Formula	experiment	Theory	Atomic volume [Å^3/atom]
cadmium telluride (CdTe)	volume = 34.01 Å³/atom (diffraction)	optB88-vdW	37